Nb4B2SnAs (P-6m2), (11-20) surface, 5.0 Å film; MACE-MPA-0 (machine-learned potential); E_surf 2.21 J m⁻²
YRhAl4Ge2 (yttrium rhodium aluminum germanide) (R-3m), neutral Al_Ge, 32-atom supercell, referenced to the pure elements; r2SCAN+SOC; E_f 1.49 eV
FeIr3 intermetallic (Pm-3m); PBEsol+DMFT; maximum long-time d-shell magnetic moment in the paramagnetic phase 1.140 μ_B; highest instantaneous on-site magnetic moment of the d electrons 2.169 μ_B
Mg2PdAl intermetallic (P6_3/mmc), (11-20) facet, 10.9-Å-thick slab; HSE06 hybrid DFT (remark: doubtful: it includes the strain energy of another functional's geometry); E_surf 1.21 J m⁻²
Pb3SnSSe3 (010) (Cm), 4.2-Å-thick slab; HSE06 hybrid DFT; calculated band gap 2.05 eV
MgAlScCd (I4/mmm); DFT (PBEsol) (remark: doubtful: the cell and its end members may not have kept one structure); alloy formation enthalpy from the I4/mmm parent compounds Mg2ScCd and Al2ScCd 30.37 meV/atom
Mg2Rh intermetallic (Cmcm), neutral V_Mg (12-fold site), supercell of 36 atoms; DFT (PBEsol); average DOS within approximately ±0.4 eV of the Fermi level 0.326 states/eV per atom
beta-erbium pyrosilicate; rigid-ion Morse (force field); mean atomic volume 13.0 A^3/atom; vs experiment: Er2Si2O7 (P21/c): volume = 12.69 Å³/atom (diffraction)
InGa2BAs4 (11-20) (R3m), 3.9-Å-thick slab; HSE06 hybrid DFT; calculated band gap 2.28 eV
A15 V3Sn (Pm-3n); r2SCAN-L; average DOS within approximately ±0.4 eV of the Fermi level 1.344 states/eV per atom
Ta2W2Mo3P7 (tantalum tungsten molybdenum phosphide) (P3m1), neutral Mo_P (site 4 of 7), 56-atom supercell, referenced to the pure elements; HSE06 hybrid DFT (remark: doubtful: it includes the strain energy of another functional's geometry); E_f 5.17 eV
K2TeBr4 (I4/mmm); r2SCAN meta-GGA (remark: doubtful); hole conductivity effective mass (directional harmonic mean) 4.459 m0
RbKAlF5 (rubidium potassium aluminum fluoride) (Pmmm), Tl_K, 1 out of 4; GAM (remark: doubtful: it includes the strain energy of another functional's geometry); substitution energy E_sub 1.91 eV
Y4SbAsSe2 (P2/m), neutral As_Se (site 1 of 2), supercell of 32 atoms; DFT (PBEsol); average DOS within approximately ±0.4 eV of the Fermi level 0.317 states/eV per atom
TiSn2PtSe8 (titanium tin platinum selenide) (P2/m), neutral Pt_Se (next to 2 Sn and 1 Ti), 24-atom supercell, referenced to the pure elements; rVV10; E_f 0.68 eV
Pt7ZnCu intermetallic (P312); DFT-LDA; calculated band gap 0.00 eV
Sb4STe5 (Cm), sheet, 1 layer; rVV10; calculated lowest direct bandgap 0.882 eV
MgCuInTe3 (magnesium copper indium telluride) (Cm), (010) facet, 6.6-Å-thick slab; HSE06 hybrid DFT; calculated band gap 1.61 eV
YGaN2 (P3m1), (11-20) surface, 5.3 Å film; HSEsol; E_vac − E_VBM 4.36 eV
LuTaO4 (lutetium orthotantalate) (I4_1/a); r2SCAN meta-GGA; strong optical absorption onset E_onset at 10 μm⁻¹ 5.225 eV; reflectance (589 nm) 13.98 %; index of refraction n for 589 nm light 2.194; optical extinction coefficient at a wavelength of 589 nm 0.000; index of refraction n for 193 nm light 2.377; optical extinction coefficient at a wavelength of 193 nm 0.815
InAuAs2 (C2/m); rMS-RPBEl; calculated band gap 0.00 eV
Hf2AuN (P63/mmc), Ag substituting for Au, 1 in 8; HSE06 hybrid DFT (remark: doubtful: it includes the strain energy of another functional's geometry); substitution energy E_sub 0.93 eV
ordered Mg0.5Hg0.25Zn0.25Se0.75S0.25 (Cm); DFT (PBEsol); conduction-band effective mass 0.13 m0
Pd3AuCu intermetallic (C2/c); MS-PBEl (remark: doubtful: it includes the strain energy of another functional's geometry); formation energy -0.08 eV/atom
Mg3Rh2NiIn3 intermetallic (P-62m), (10-10) facet, 19.6-Å-thick slab; DFT (PBEsol); E_surf 1.39 J m⁻²
Cr2NiB2 (chromium nickel boride) (Immm), (100) facet, 10.6-Å-thick slab; DFT-LDA; WF 4.68 eV
CaCr2HfO6 (calcium chromium hafnium oxide) (R3), neutral V_O (4-fold site), supercell of 40 atoms; r2SCAN+rVV10; calculated widest DOS gap near the Fermi level EF 1.760 eV; calculated energy gap between occupied and unoccupied states 1.760 eV
Ir5Rh intermetallic (Amm2), (110) facet, 6.9-Å-thick slab; BLYP (remark: doubtful: it includes the strain energy of another functional's geometry); E_surf 2.09 J m⁻²
VCo7 intermetallic (Fm-3m), Mn_V, 1 out of 4; DFT (PBEsol) (remark: doubtful); average DOS within approximately ±0.4 eV of the Fermi level 1.312 states/eV per atom; spin polarisation in the vicinity of the Fermi level -26.96 %; net spin magnetization integrated over the cell 35.85 μ_B; maximum site-projected spin moment 2.298 μ_B
ordered Sr0.75Ca0.25F2 (I4/mmm), Ag_Ca, 1 out of 4; r2SCAN+D4 (remark: doubtful: the run may have ended in a false, metastable or unconverged electronic or spin state); calculated energy gap between occupied and unoccupied states 0.000 eV
Pt3Ag2 intermetallic (R-3m), (0001) facet, 11.7-Å-thick slab; HSE06 hybrid DFT (remark: doubtful: it includes the strain energy of another functional's geometry); E_surf 1.02 J m⁻²
Ru2CoNi3 (P3m1); HSE06 hybrid DFT (remark: doubtful: it includes the strain energy of another functional's geometry); formation energy 0.05 eV/atom